Computed values

Calculations on the (11-20) face of rhombohedral ordered Ga₀.₂Al₀.₈As₀.₆Sb₀.₄ (No. 160) (6.2 Å thick film) with r2SCAN yield a surface energy per unit area of 0.72 J m⁻².
Calculations on the (11-20) face of trigonal ordered Cd₀.₅Hg₀.₅Te (No. 156) (6.9 Å thick film) with r2SCAN yield a mean distance to the closest neighbouring atom of 2.787 Å, a slab thickness d between the centres of the outermost atoms of 5.025 Å and a min. internuclear distance of 2.763 Å.
With PBEsol, we obtain for a neutral Ge-on-Si antisite defect (Ge_Si) (next to 1 Ge, 4 Si and 5 W) in orthorhombic ordered WGe₀.₅Si₁.₅ (No. 65) (24-atom supercell, elemental reference states) a ΔEf of 0.68 eV.
With r2SCAN, we obtain for a neutral Cd-on-Zn antisite defect (Cd_Zn) in tetragonal ordered Mg₀.₅Cd₀.₂₅Zn₀.₂₅O (No. 123) (32-atom supercell, elemental reference states) a ΔEf of 0.58 eV.
With PBEsol, we obtain for the (10-10) face of delafossite RhCuO₂ (4.4 Å thick film) a mean distance to the closest neighbouring atom of 1.839 Å, a slab thickness d between the centres of the outermost atoms of 3.259 Å and a min. internuclear distance of 1.752 Å.
Measurements on GaAlO3 (alloy, R-3c) find a band gap of 6.45 eV (film, XPS energy-loss onset). With RPBE, we obtain for a neutral O vacancy (V_O) (next to 3 Al) in monoclinic GaAlO₃ (gallium aluminum oxide) (No. 8) (periodic cell with 30 atoms) a calculated largest energy gap near the Fermi level of 2.027 eV and a calculated HOMO-LUMO gap of 2.027 eV.
With r2SCAN+rVV10, we obtain for Ti2HfCN2 (I4/mmm) a density of states within about 0.4 eV of the Fermi energy of 0.354 states/eV per atom.
Calculations on the (100) face of tetragonal HfSi₄C₅ (No. 82) (10.6 Å thick film) with PBEsol yield a surface energy per unit area of 3.67 J m⁻².
With RPBE, we obtain for the (11-20) face of CuPt-ordered InSb₀.₅As₀.₅ (9.1 Å thick film) (remark: doubtful: it includes the strain energy of another functional's geometry) a surface energy per unit area of 0.29 J m⁻².
Calculations on the (110) face of tetragonal intermetallic WNi₄ (No. 87) (8.0 Å thick film) with PBEsol yield a density of states within about 0.2 eV of the Fermi energy of 1.161 states/eV per atom.
With PBE+D3(BJ), we obtain for a neutral Si vacancy in Mg2SnSiN4 (I-4) (32-atom cell, from the pure elements) (remark: doubtful: it includes the strain energy of another functional's geometry) a ΔEf of 11.83 eV.
With RPBE, we obtain for the (010) face of orthorhombic ordered W₀.₅Mo₀.₅ (No. 65) (8.9 Å thick film) a density of states within about 0.2 eV of the Fermi energy of 0.799 states/eV per atom.
Calculations on cubic ordered Mg₂Si₀.₇₅Ge₀.₂₅ (No. 221) with PBE0 (remark: doubtful: it includes the strain energy of another functional's geometry) yield an enthalpy of mixing ΔH_mix from the Fm-3m end members Mg₂Ge and Mg₂Si of -0.001 meV atom⁻¹.
Calculations on Cr-site Ti (Ti_Cr) in tetragonal CdCr₂Se₄ (cadmium chromium selenide) (No. 141) (1 in every 8 substituted) with r2SCAN yield a substitutional energy of -1.02 eV.
Calculations on a sheet of monoclinic ordered Hf₀.₅Zr₀.₅SeTe (No. 6) (1-layer) with rev-vdW-DF2 yield a density of states within about 0.2 eV of the Fermi energy of 0.204 states/eV per atom.
Calculations on Cs6OBrCl3 (R-3c) with PBEsol yield a formation energy of -1.76 eV/atom.
Calculations on Ta6CN5 (Amm2) with MACE-MPA-0 (machine-learned potential) (remark: without LO-TO splitting) yield a highest optical phonon frequency at Γ of 506 cm-1.
With HSE06@PBE, we obtain for the (010) surface of HfZrO4 (Pmmn) (5.4 Å film) a calculated direct gap Eg,dir of 4.309 eV.
With PET-OMAD-S (machine-learned potential), we obtain for orthorhombic ordered Cd₀.₈Zn₀.₂S₀.₄Se₀.₆ (No. 44) a formation energy of -0.61 eV/atom.
With r2SCAN, we obtain for Mo-site Bi (Bi_Mo) (site 2 of 2) in hexagonal TiMo₃N₄ (titanium molybdenum nitride) (No. 187) (1 in every 12 substituted) a density of states within about 0.4 eV of the Fermi energy of 0.402 states/eV per atom.
With r2SCAN, we obtain for a sheet of monoclinic ordered W₀.₅Mo₀.₅Te₂ (No. 8) (1-layer) (remark: doubtful: it includes the strain energy of another functional's geometry) a formation energy of -0.17 eV/atom.
With PBEsol, we obtain for the (100) surface of TaSi2 (I4/mmm) (9.8 Å film) (remark: doubtful: it includes the strain energy of another functional's geometry) a surface energy per unit area of 2.71 J m⁻².
With PET-OMat-S (machine-learned potential), we obtain for ZrNbN2 (Pmma) an arithmetic mean of the Voigt and Reuss shear moduli of 136.6 GPa, a polycrystalline Young's modulus (Hill) of 349.8 GPa and a Poisson's ratio (Hill) of 0.280.
With optB88-vdW, we obtain for a sheet of NbSe₂ (niobium selenide) (with +2.4% equibiaxial strain applied in the sheet plane) (remark: doubtful) a density of states within about 0.4 eV of the Fermi energy of 0.728 states/eV per atom.
With PBEsol, we obtain for the (001) face of cubic Ni (No. 225) (5.2 Å thick film) a magnetic moment of 0.70 μ_B/atom.
Calculations on the (11-20) face of rhombohedral ordered Mg₂Si₀.₅Ge₀.₅ (No. 166) (6.7 Å thick film) with PBEsol yield a surface energy per unit area of 0.92 J m⁻².
Calculations on the neutral B interstitial (Bᵢ) in hexagonal ordered Ta₀.₄Nb₀.₆N (No. 187) (periodic cell with 40 atoms) with PBEsol yield a density of states within about 0.4 eV of the Fermi energy of 0.172 states/eV per atom.
Calculations on a sheet of hexagonal InTe (indium telluride) (No. 194) (2 monolayers) with r2SCAN+rVV10 yield an electron effective mass m* of 0.32 m0.
Calculations on a sheet of Sn2S3Se (Cm) (3 layers) with rev-vdW-DF2 (remark: doubtful) yield a CBM depth below vacuum of 5.41 eV.
Calculations on Cd-site Al (Al_Cd) (site 2 of 2) in tetragonal ordered Cd₀.₅Mg₀.₂₅Zn₀.₂₅Te (No. 82) (1 in every 8 substituted) with HSE06 (remark: doubtful) yield a total spin magnetic moment of the cell of 1 Bohr magnetons.
In experiments on Co (Fm-3m), the mean surface energy is 1.95 J/m² (solid-vapour, near melting point). With WC, we obtain for the (001) face of fcc Co (15.8 Å thick film) (remark: doubtful: it includes the strain energy of another functional's geometry) a surface energy per unit area of 2.90 J m⁻².
Calculations on a sheet of BP with LDA yield a CBM depth below vacuum of 4.41 eV.